Simulation summary

## C11H16N4O (P-1)
r²SCAN+rVV10 results
volume: 8.1 Å³ per atom

## Ir2 Mg2 Rh1 Zn5 (P4/mbm)
r2SCAN results
volume: 15.4 Å³ per atom

## Ga1 Nb1 (Cmcm)
r2SCAN results
volume: 16.5 Å³ per atom

## Na5LiBr6 (C2/m)
r²SCAN+rVV10 results
volume: 24.7 Å³ per atom

## Br12 Ca3 Cs4 Na1 (Im-3m)
r²SCAN+rVV10 results
volume: 36.0 Å³ per atom

## CrV3O9 (C2/c)
r²SCAN+U results
volume: 15.0 Å³ per atom

## C2 Ga1 Si1 Ta4 (P-6m2)
r2SCAN results
volume: 13.9 Å³ per atom

## Ti6RuTe2 (P-62m)
r2SCAN results
volume: 17.8 Å³ per atom

## S3 Yb2 (Pnma)
r2SCAN results
volume: 20.9 Å³ per atom
experiment: S3 Yb2 (R-3c): volume 23.80 Å³/atom (293 K, diffraction)

## Pd1 Sb1 U1 (P63/mmc)
r2SCAN results
volume: 23.7 Å³ per atom

## Sr4MnAs4 (P42/nmc)
r²SCAN+rVV10 results
volume: 28.9 Å³ per atom

## Ga4 Ir3 Pt1 (P4/mmm)
r2SCAN results
volume: 14.1 Å³ per atom

## Cs3 I8 Mg1 Na3 (R-3m)
r²SCAN+rVV10 results
volume: 43.8 Å³ per atom

## Pt2 Sb1 Sn1 Sr1 (P4/nmm)
r2SCAN results
volume: 23.1 Å³ per atom

## Cr3 Si4 Ti2 (P21/c)
r2SCAN results
volume: 13.2 Å³ per atom

## Ir1 Sb2 Sr6 (P-62m)
r²SCAN+rVV10 results
volume: 34.2 Å³ per atom